First-principles data

tetragonal CaSrSb [I4/mmm] | PET-MAD-S 1.6 (machine-learned potential) (remark: without LO-TO splitting) | highest optical phonon frequency at Γ: 206 1/cm
rhombohedral Hg₃S₂Se [R3m] | DFT (PBEsol) (remark: without LO-TO splitting) | highest optical phonon frequency at Γ: 269 1/cm
monoclinic C₅H₁₀N₂O₆ [P2₁], pressurized to 2 GPa | r2SCAN+D3(BJ) (remark: without LO-TO splitting) | highest optical phonon frequency at Γ: 3653 1/cm
plutonium triiodide (PuI₃), two-dimensional (2D) nanosheet | PET-OMat-S (machine-learned potential) (remark: without LO-TO splitting) | highest optical phonon frequency at Γ: 125 1/cm
monoclinic C₈H₁₈N₂Te₄ [C2/m], pressurized to 0.5 GPa | r2SCAN+D3(BJ) (remark: without LO-TO splitting) | highest optical phonon frequency at Γ: 3120 1/cm
tetragonal Fe₇Si [I4/mmm] | DFT (PBEsol) (remark: without LO-TO splitting) | highest optical phonon frequency at Γ: 360 1/cm
hexagonal AuScCa [P6̄2m] | PET-OMat-S (machine-learned potential) (remark: doubtful: it relaxed to a cell whose proportions differ from the given one's by over 8%; without LO-TO splitting) | highest optical phonon frequency at Γ: 239 1/cm
rhombohedral PtCoSr₃O₆ [R3̄c] | PET-OMat-S (machine-learned potential) (remark: without LO-TO splitting) | highest optical phonon frequency at Γ: 611 1/cm
tetragonal CoCrCaC₂ [I4̄m2] | DFT (PBEsol) (remark: without LO-TO splitting) | highest optical phonon frequency at Γ: 603 1/cm
rhombohedral Al₄CdSb₄S [R3m] | SevenNet-0 (machine-learned potential) (remark: without LO-TO splitting) | highest optical phonon frequency at Γ: 404 1/cm
PbCdSnTe3 [P3m1] | DFT (PBEsol) (remark: without LO-TO splitting) | highest optical phonon frequency at Γ: 130 1/cm
Mg4Ag2Au4InGa [P2/m] | PET-OMat-S (machine-learned potential) (remark: without LO-TO splitting) | highest optical phonon frequency at Γ: 249 1/cm
monoclinic Cd₄La₄SiGe₃ [C2] | DFT (PBEsol) (remark: without LO-TO splitting) | highest optical phonon frequency at Γ: 342 1/cm
Ni7Si [P-6m2] | DFT (PBEsol) (remark: without LO-TO splitting) | highest optical phonon frequency at Γ: 328 1/cm
monoclinic Cr₂V₂C₃ [C2/m] | MACE-MPA-0 (machine-learned potential) (remark: without LO-TO splitting) | highest optical phonon frequency at Γ: 710 1/cm
orthorhombic V₅Hf [Cmmm] | MACE-MPA-0 (machine-learned potential) (remark: without LO-TO splitting) | highest optical phonon frequency at Γ: 254 1/cm
orthorhombic Ni₄PtFe [Cmmm] | EAM (force field) (remark: without LO-TO splitting) | highest optical phonon frequency at Γ: 298 1/cm
tetragonal Ag₅ScAs [P4/mmm] | DFT (PBEsol) (remark: without LO-TO splitting) | highest optical phonon frequency at Γ: 215 1/cm
cubic GaLi₂Ca [Fm3̄m] | PET-OMAD-S (machine-learned potential) (remark: without LO-TO splitting) | highest optical phonon frequency at Γ: 324 1/cm
cubic CuTa [Pm3̄m] | DFT-LDA (remark: without LO-TO splitting) | highest optical phonon frequency at Γ: 150 1/cm
tetragonal Nb₂La₂PbO₉ [I4/mmm] | MACE-MPA-0 (machine-learned potential) (remark: without LO-TO splitting) | highest optical phonon frequency at Γ: 790 1/cm
Be2Zn3S4Te [R3m] | DFT (PBEsol) (remark: without LO-TO splitting) | highest optical phonon frequency at Γ: 621 1/cm
cubic AlFe₂V [Fm3̄m], -1% isotropic strain within the (001) plane | DFT-LDA (remark: without LO-TO splitting) | highest optical phonon frequency at Γ: 406 1/cm
rhombohedral HfSeCl₂ [R3m] | DFT-LDA (remark: without LO-TO splitting) | highest optical phonon frequency at Γ: 360 1/cm
Pd2InTe [P-6m2] | BLYP (remark: without LO-TO splitting) | highest optical phonon frequency at Γ: 146 1/cm
orthorhombic Al₄B₃Sb₇ [Imm2] | DFT (PBEsol) (remark: without LO-TO splitting) | highest optical phonon frequency at Γ: 541 1/cm
In5P2As2Sb [C2] | MACE-MPA-0 (machine-learned potential) (remark: without LO-TO splitting) | highest optical phonon frequency at Γ: 305 1/cm
indium nitride (InN) | DFT (r2SCAN) (remark: without LO-TO splitting) | highest optical phonon frequency at Γ: 573 1/cm; vs experimental value: InN (F-43m): highest zone-centre phonon 457 cm⁻¹ (film, Raman scattering)
tetragonal SrRb₂F₂I₂ [I4/mmm] | DFT (PBEsol) (remark: without LO-TO splitting) | highest optical phonon frequency at Γ: 283 1/cm
tetragonal BiCdBaH [P4/nmm] | DFT (PBEsol) (remark: without LO-TO splitting) | highest optical phonon frequency at Γ: 711 1/cm
tetragonal InPd₂Hf [P4/mmm], +1.6% isotropic strain within the (001) plane | optB88-vdW (remark: without LO-TO splitting) | highest optical phonon frequency at Γ: 156 1/cm
C10H20MgO12 [P-1], at 1.5 GPa | r2SCAN+D3(BJ) (remark: without LO-TO splitting) | highest optical phonon frequency at Γ: 3622 1/cm